ilmenite-type NaMgCl₃ by r²SCAN+rVV10 → volume per atom 22.3 Å^3/atom
LuMgF₅ (space group Pmma, #51) by HSE → calculated bandgap energy 8.00 eV
Na₂Pd₃O₄ (space group Immm, #71) by r²SCAN → calculated density 6.49 g cm⁻³, formation energy with respect to competing phases -5 meV per atom, crystal binding energy relative to isolated atoms 3.86 eV/atom; vs expt.: density 6.5 g/cm³ (orthorhombic, X-ray density, X-ray diffraction)
KNbCl₆ (space group F-43m, #216) by r²SCAN+rVV10 → calculated density 2.46 g cm⁻³, crystal binding energy relative to isolated atoms 3.72 eV/atom
TlCu₄Te₄ (space group C2/m, #12) by r²SCAN+rVV10 → volume per atom 25.7 Å^3/atom
Rb₄WO₅ (space group Cm, #8) by r²SCAN → ε∞ 2.71, lowest optical phonon frequency at Γ -34 cm^-1, top of the phonon spectrum at Γ with the LO–TO correction applied 866 cm^-1
PtTe (space group R-3m, #166) by r²SCAN+rVV10, from the Fermi surface → average plasma frequency 6.12 eV
Ba₂PdH₆ (space group C2/m, #12) by r²SCAN+rVV10 → volume per atom 15.0 Å^3/atom
SnGeF₄ (space group P2₁, #4) by the Bethe-Salpeter equation (on r²SCAN's bands) → lowest singlet exciton binding energy from the Bethe–Salpeter equation 0.904 eV, energy separation from S1 to the first bright excitonic state 0.000 meV, energy difference ΔE between the first non-dark singlet state and the lowest singlet state 0.000 meV, total oscillator strength per unit volume of the lowest-energy bright exciton 5.50 per nm³, polarization-maximized oscillator strength of the lowest bright excitonic transition 16.5 per nm³, exciton singlet–triplet splitting 993.3 meV
CaZn2AsP (space group P2/m) by r²SCAN → calculated smallest valence-to-conduction band separation at the same k-point 1.03 eV
double perovskite Sr₂AlNbO₆ by r²SCAN+rVV10 → me* 1.14 m0
Lu₄PNCl₄ (space group P-3m1, #164) by phonons alone in r²SCAN, at 300 K → electronic mean free path ℓ at T = 300 K calculated with r²SCAN 7.1 nm
SnCl₂F₂ (space group Cmce, #64) by HSE → calculated smallest valence-to-conduction band separation at the same k-point 3.78 eV
KNaV2O6 (space group R-3) by r²SCAN → volume per atom 12.4 Å^3/atom; vs expt.: KNaV2O6 (C2/c): volume 15.07 Å³/atom (296 K, diffraction)
KCoO₂ (space group P4/nmm, #129) by r²SCAN+U → lowest zone-center optical mode frequency found in either magnetic configuration 102 cm^-1, spin-phonon shift at the Brillouin zone centre 10 cm^-1
CsTeO₃ (space group Fm-3m, #225) by r²SCAN → volume per atom 15.0 Å^3/atom
LuScW₂N₆ (space group R3, #146) by r²SCAN+rVV10 → net spin moment 0.00 Bohr magnetons per atom
Ba₂P₇Cl (space group P2₁/m, #11), temperature: 300 by r²SCAN+rVV10 → four-phonon scattering fraction for heat-carrying modes at 300 K from the Boltzmann transport equation with r2SCAN 27 %, thermal-conductivity-weighted median phonon mean free path at 300 K from r2SCAN BTE calculations 8.5 nm
TiTa₂O₇ (space group Cm, #8) by r²SCAN → calculated density 6.50 g cm⁻³, formation energy with respect to competing phases 15 meV per atom, crystal binding energy relative to isolated atoms 7.19 eV/atom
KNb₃Sn₂Bi₂ (space group Fmmm, #69) by r²SCAN → calculated density 7.61 g cm⁻³, formation energy with respect to competing phases 5 meV per atom, crystal binding energy relative to isolated atoms 4.15 eV/atom, electronic DOS g(EF) 0.29 per eV per atom
Li₃MgPd₂Ge₂ (space group I-42d, #122) by r²SCAN → smallest principal plasma frequency ħω_p 6.46 eV, flat-surface solar absorptance 26 %, −ε1/ε2 at 633 nm 4.19, 633 nm reflectivity 86 %, visible light transmittance of a film 10 nm thick 79 %, variation of reflectance R with polarisation at 633 nm 1 points
LuCuS2 (space group P21/c) by r²SCAN → ε∞ 8.58
Na3SbS4 (space group I-43m) by GW (G0W0@r²SCAN) → calculated bandgap energy 3.83 eV
BiSbF₆ (space group Pmn2₁, #31) by HSE06 with spin-orbit coupling → proportion of conduction band edge spin polarization along one axis, HSE06 hybrid functional 100 %, HSE06 spin splitting at the conduction band minimum 207 meV, HSE06+SOC band gap 4.64 eV, VBM spin splitting (HSE06) 0.000 meV, HSE06 Rashba coefficient αR at the CBM 0.78 eV Å, VBM k-linear spin-splitting strength (HSE06+SOC) 0.02 eV Å